Simulation summary

[PET-OMAD-S (machine-learned potential)] Ruddlesden-Popper Ba2SnO4 in #139: elastic tensor component C44 = 39.55 GPa, Voigt-Reuss-Hill Poisson ratio ν_VRH = 0.286, polycrystalline longitudinal elastic wave velocity vl = 5.099 km s⁻¹, transverse elastic wave velocity in the polycrystal = 2.793 km s⁻¹, elastic-constant Debye temperature TD = 365.8 K
[DFT (r2SCAN)] Ta2NbN3 in #174: elastic tensor component C44 = 194.1 GPa, directionally averaged bare plasma frequency = 3.212 eV, ab-plane unscreened plasma frequency = 3.230 eV, intraband plasma energy for polarisation parallel to the c axis = 3.176 eV, (ρλ)_avg over directions = 35.15 10⁻¹⁶ Ω m², resistivity–mean free path product in the basal plane = 33.48 10⁻¹⁶ Ω m²
[PET-OMAD-S (machine-learned potential)] AgMo in #129: elastic tensor component C44 = 47.17 GPa, Voigt-Reuss-Hill Poisson ratio ν_VRH = 0.368, polycrystalline longitudinal elastic wave velocity vl = 4.654 km s⁻¹, transverse elastic wave velocity in the polycrystal = 2.123 km s⁻¹, elastic-constant Debye temperature TD = 281.7 K
[DFT-PBEsol] ZnTe in F-43m, at 1.5 GPa: elastic tensor component C44 = 32.86 GPa, Voigt-Reuss-Hill Poisson ratio ν_VRH = 0.318, polycrystalline longitudinal elastic wave velocity vl = 3.925 km s⁻¹, transverse elastic wave velocity in the polycrystal = 2.030 km s⁻¹, elastic-constant Debye temperature TD = 225.0 K [measured: ZnTe (F-43m) at ambient pressure: Poisson's ratio = 0.31, longitudinal speed of sound = 3.8 km/s (298 K), Debye temperature = 223.2 K (0 K value from elastic constants); ZnTe (cubic, F-43m) at ambient pressure: C44 = 31.15 GPa (single crystal, 298 K, constant E)]
[Stillinger-Weber (force field)] HgZnS2 in P3m1: elastic tensor component C44 = 22.89 GPa, Voigt-Reuss-Hill Poisson ratio ν_VRH = 0.354, polycrystalline longitudinal elastic wave velocity vl = 4.497 km s⁻¹, transverse elastic wave velocity in the polycrystal = 2.138 km s⁻¹, elastic-constant Debye temperature TD = 254.4 K
[PET-MAD-S 1.6 (machine-learned potential)] GaAl2Sb2As in #119: elastic tensor component C44 = 43.00 GPa, Voigt-Reuss-Hill Poisson ratio ν_VRH = 0.257, hardness (Vickers, empirical estimate) = 4.869 GPa, polycrystalline longitudinal elastic wave velocity vl = 4.662 km s⁻¹, transverse elastic wave velocity in the polycrystal = 2.668 km s⁻¹, elastic-constant Debye temperature TD = 294.1 K
[PET-MAD-S 1.6 (machine-learned potential)] AlB2-type HfB2 in P6/mmm: elastic tensor component C44 = 222.9 GPa, Voigt-Reuss-Hill Poisson ratio ν_VRH = 0.098, polycrystalline longitudinal elastic wave velocity vl = 6.421 km s⁻¹, transverse elastic wave velocity in the polycrystal = 4.286 km s⁻¹, elastic-constant Debye temperature TD = 652.3 K [measured: Poisson's ratio = 0.12 (298 K), Debye temperature = 499 K (calorimetric, low temperature, acoustic modes only convention, low-temperature heat capacity)]
[DFT (LDA)] zinc blende InP, at 4 GPa: elastic tensor component C44 = 45.63 GPa, Voigt-Reuss-Hill Poisson ratio ν_VRH = 0.334, polycrystalline longitudinal elastic wave velocity vl = 5.093 km s⁻¹, transverse elastic wave velocity in the polycrystal = 2.546 km s⁻¹, elastic-constant Debye temperature TD = 296.4 K [measured: InP (F-43m) at ambient pressure: C44 = 46 GPa (single crystal, 298 K), transverse speed of sound = 3.08 km/s, Debye temperature = 321 K; InP (zincblende, F-43m): Poisson's ratio = 0.369 (300 K, stress and strain within {111} plane; derived from measured elastic constants, ultrasonic wave velocity); InP (zincblende, F-43m) at ambient pressure: longitudinal speed of sound = 5.13 km/s (300 K)]
[GFN1-xTB (tight binding)] Al4P3As in #115: elastic tensor component C44 = 45.74 GPa, Voigt-Reuss-Hill Poisson ratio ν_VRH = 0.284, hardness (Vickers, empirical estimate) = 5.311 GPa, polycrystalline longitudinal elastic wave velocity vl = 6.610 km s⁻¹, transverse elastic wave velocity in the polycrystal = 3.630 km s⁻¹, elastic-constant Debye temperature TD = 433.6 K
[DFT-PBEsol] delafossite CuInO2: elastic tensor component C44 = 17.58 GPa, largest normal-mode wavenumber at the simulation cell's Brillouin-zone center = 655.8 cm-1, Voigt-Reuss-Hill Poisson ratio ν_VRH = 0.375, polycrystalline longitudinal elastic wave velocity vl = 5.360 km s⁻¹, transverse elastic wave velocity in the polycrystal = 2.397 km s⁻¹, elastic-constant Debye temperature TD = 336.6 K
[DFT-PBEsol] fcc Pb: elastic tensor component C44 = 20.41 GPa, Voigt-Reuss-Hill Poisson ratio ν_VRH = 0.373, polycrystalline longitudinal elastic wave velocity vl = 2.389 km s⁻¹, transverse elastic wave velocity in the polycrystal = 1.073 km s⁻¹, elastic-constant Debye temperature TD = 116.2 K [measured: C44 = 14.98 GPa (fcc, single crystal, 296 K, adiabatic), Poisson's ratio = 0.43 (isotropic), longitudinal speed of sound = 2.2 km/s (isotropic), transverse speed of sound = 0.7 km/s (isotropic), Debye temperature = 105 K (low-temperature value)]
[DFT-PBE] L12 ScAl3: elastic tensor component C44 = 69.40 GPa, Voigt-Reuss-Hill Poisson ratio ν_VRH = 0.189, polycrystalline longitudinal elastic wave velocity vl = 7.665 km s⁻¹, transverse elastic wave velocity in the polycrystal = 4.745 km s⁻¹, elastic-constant Debye temperature TD = 602.3 K [measured: Poisson's ratio = 0.22 (L1_2, 298 K)]
[PET-OMAD-S (machine-learned potential)] hexagonal VSi2: elastic tensor component C44 = 124.7 GPa, Voigt-Reuss-Hill Poisson ratio ν_VRH = 0.190, polycrystalline longitudinal elastic wave velocity vl = 8.694 km s⁻¹, transverse elastic wave velocity in the polycrystal = 5.379 km s⁻¹, elastic-constant Debye temperature TD = 762.1 K [measured: C44 = 135.7 GPa (experimental value quoted from Chu et al. 1996), Poisson's ratio = 0.158 (single crystal, Hill average of measured single-crystal elastic constants), longitudinal speed of sound = 8.76 km/s (by ultrasonic measurement), transverse speed of sound = 5.54 km/s (by ultrasonic measurement), Debye temperature = 665 K (calorimetric, low-temperature specific heat)]
[DFT-PBE] fcc Ca in Fm-3m: elastic tensor component C44 = 17.85 GPa, directionally averaged bare plasma frequency = 4.593 eV, (ρλ)_avg over directions = 11.35 10⁻¹⁶ Ω m², Voigt-Reuss-Hill Poisson ratio ν_VRH = 0.333, polycrystalline longitudinal elastic wave velocity vl = 4.634 km s⁻¹, transverse elastic wave velocity in the polycrystal = 2.319 km s⁻¹ [measured: C44 = 16.3 GPa (fcc, single crystal, 295 K), Poisson's ratio = 0.31 (348 K), longitudinal speed of sound = 4.39 km/s, transverse speed of sound = 2210 m/s (fcc (A1), 348 K)]
[SevenNet-0 (machine-learned potential)] CaZnO2 in I41/amd: elastic tensor component C44 = 40.02 GPa, Voigt-Reuss-Hill Poisson ratio ν_VRH = 0.322, polycrystalline longitudinal elastic wave velocity vl = 6.242 km s⁻¹, transverse elastic wave velocity in the polycrystal = 3.202 km s⁻¹, elastic-constant Debye temperature TD = 464.4 K
[DFT-PBEsol] L12 TiIr3 in Pm-3m: elastic tensor component C44 = 254.5 GPa, Voigt-Reuss-Hill Poisson ratio ν_VRH = 0.260, polycrystalline longitudinal elastic wave velocity vl = 5.607 km s⁻¹, transverse elastic wave velocity in the polycrystal = 3.194 km s⁻¹, elastic-constant Debye temperature TD = 437.6 K
[PET-OMAD-S (machine-learned potential)] NaInO2 in #166: elastic tensor component C44 = 42.06 GPa, Voigt-Reuss-Hill Poisson ratio ν_VRH = 0.247, polycrystalline longitudinal elastic wave velocity vl = 5.473 km s⁻¹, transverse elastic wave velocity in the polycrystal = 3.172 km s⁻¹, elastic-constant Debye temperature TD = 451.9 K
[DFT-PBEsol] Ti3Al in #194: elastic tensor component C44 = 59.83 GPa, Voigt-Reuss-Hill Poisson ratio ν_VRH = 0.287, polycrystalline longitudinal elastic wave velocity vl = 6.785 km s⁻¹, transverse elastic wave velocity in the polycrystal = 3.708 km s⁻¹, elastic-constant Debye temperature TD = 487.7 K [measured: C44 = 62.4 GPa, Poisson's ratio = 0.31 (polycrystal, 298 K), Debye temperature = 495 K (polycrystal, calorimetric, specific heat)]
[DFT (r2SCAN)] TiNbMoRu in F-43m: elastic tensor component C44 = 73.12 GPa, directionally averaged bare plasma frequency = 5.805 eV, (ρλ)_avg over directions = 7.451 10⁻¹⁶ Ω m², Voigt-Reuss-Hill Poisson ratio ν_VRH = 0.315, polycrystalline longitudinal elastic wave velocity vl = 6.211 km s⁻¹, transverse elastic wave velocity in the polycrystal = 3.230 km s⁻¹
[SevenNet-0 (machine-learned potential)] In2AlPAs2 in I-4m2: elastic tensor component C44 = 29.26 GPa, Voigt-Reuss-Hill Poisson ratio ν_VRH = 0.308, hardness (Vickers, empirical estimate) = 3.843 GPa, polycrystalline longitudinal elastic wave velocity vl = 4.458 km s⁻¹, transverse elastic wave velocity in the polycrystal = 2.349 km s⁻¹, elastic-constant Debye temperature TD = 263.1 K
[PET-OMat-S (machine-learned potential)] NbRuAl2 in #119: elastic tensor component C44 = 57.87 GPa, Voigt-Reuss-Hill Poisson ratio ν_VRH = 0.381
[PET-OMAD-S (machine-learned potential)] AlBNSb in R3m: elastic tensor component C44 = 44.18 GPa, Voigt-Reuss-Hill Poisson ratio ν_VRH = 0.266, polycrystalline longitudinal elastic wave velocity vl = 6.528 km s⁻¹, transverse elastic wave velocity in the polycrystal = 3.687 km s⁻¹, elastic-constant Debye temperature TD = 502.0 K
[PET-MAD-S 1.6 (machine-learned potential)] TiMoC in #119: elastic tensor component C44 = 87.22 GPa, Voigt-Reuss-Hill Poisson ratio ν_VRH = 0.273, polycrystalline longitudinal elastic wave velocity vl = 7.032 km s⁻¹, transverse elastic wave velocity in the polycrystal = 3.931 km s⁻¹, elastic-constant Debye temperature TD = 556.0 K
[DFT-PBEsol] L21 TiCu2Al: elastic tensor component C44 = 109.4 GPa, Voigt-Reuss-Hill Poisson ratio ν_VRH = 0.311, polycrystalline longitudinal elastic wave velocity vl = 6.077 km s⁻¹, transverse elastic wave velocity in the polycrystal = 3.184 km s⁻¹, elastic-constant Debye temperature TD = 448.2 K
[PET-MAD-S 1.6 (machine-learned potential)] hexagonal close-packed Y: elastic tensor component C44 = 21.92 GPa, Voigt-Reuss-Hill Poisson ratio ν_VRH = 0.251, polycrystalline longitudinal elastic wave velocity vl = 3.936 km s⁻¹, transverse elastic wave velocity in the polycrystal = 2.271 km s⁻¹, elastic-constant Debye temperature TD = 232.6 K [measured: C44 = 24 GPa, Poisson's ratio = 0.27 (α), longitudinal speed of sound = 4280 m/s, or 4.28 km/s (α), transverse speed of sound = 2420 m/s (α), Debye temperature = 219 K (hcp, 298 K, diffraction, X-ray Debye-Waller factors)]
[PET-OMat-S (machine-learned potential)] TaSi2C3 in #156: elastic tensor component C44 = 73.07 GPa, Voigt-Reuss-Hill Poisson ratio ν_VRH = 0.269, polycrystalline longitudinal elastic wave velocity vl = 7.277 km s⁻¹, transverse elastic wave velocity in the polycrystal = 4.092 km s⁻¹, elastic-constant Debye temperature TD = 596.3 K
[SevenNet-0 (machine-learned potential)] Na2HgS2 in #139 (remark: doubtful: the cell is unstable against strain in DFT): elastic tensor component C44 = 3.61 GPa, Voigt-Reuss-Hill Poisson ratio ν_VRH = 0.324, polycrystalline longitudinal elastic wave velocity vl = 2.874 km s⁻¹, transverse elastic wave velocity in the polycrystal = 1.466 km s⁻¹, elastic-constant Debye temperature TD = 163.9 K
[PET-OMAD-S (machine-learned potential)] Be in #194: elastic tensor component C44 = 148.0 GPa, Voigt-Reuss-Hill Poisson ratio ν_VRH = 0.092, polycrystalline longitudinal elastic wave velocity vl = 12.47 km s⁻¹, transverse elastic wave velocity in the polycrystal = 8.359 km s⁻¹, elastic-constant Debye temperature TD = 1370 K [measured: C44 = 162.5 GPa (single crystal, 298 K, adiabatic), Poisson's ratio = 0.05 (isotropic), longitudinal speed of sound = 12.89 km/s (isotropic), transverse speed of sound = 8.88 km/s (polycrystal, 295 K), Debye temperature = 980 K (average value)]
[PET-OMat-S (machine-learned potential)] TaNbMoP3 in #156: elastic tensor component C44 = 181.7 GPa, Voigt-Reuss-Hill Poisson ratio ν_VRH = 0.237, polycrystalline longitudinal elastic wave velocity vl = 6.610 km s⁻¹, transverse elastic wave velocity in the polycrystal = 3.881 km s⁻¹, elastic-constant Debye temperature TD = 513.5 K
[PET-OMAD-S (machine-learned potential)] YScGaN3 in P3m1: elastic tensor component C44 = 71.59 GPa, Voigt-Reuss-Hill Poisson ratio ν_VRH = 0.330, polycrystalline longitudinal elastic wave velocity vl = 6.933 km s⁻¹, transverse elastic wave velocity in the polycrystal = 3.495 km s⁻¹, elastic-constant Debye temperature TD = 515.9 K
[PET-OMAD-S (machine-learned potential)] MgCdS2 in #156: elastic tensor component C44 = 15.03 GPa, Voigt-Reuss-Hill Poisson ratio ν_VRH = 0.371, polycrystalline longitudinal elastic wave velocity vl = 4.738 km s⁻¹, transverse elastic wave velocity in the polycrystal = 2.145 km s⁻¹, elastic-constant Debye temperature TD = 250.9 K
[DFT-PBEsol] Na in Im-3m: elastic tensor component C44 = 6.35 GPa, Voigt-Reuss-Hill Poisson ratio ν_VRH = 0.345 [measured: C44 = 4.2 GPa (cubic, single crystal, 298 K, adiabatic), Poisson's ratio = 0.342 (bcc)]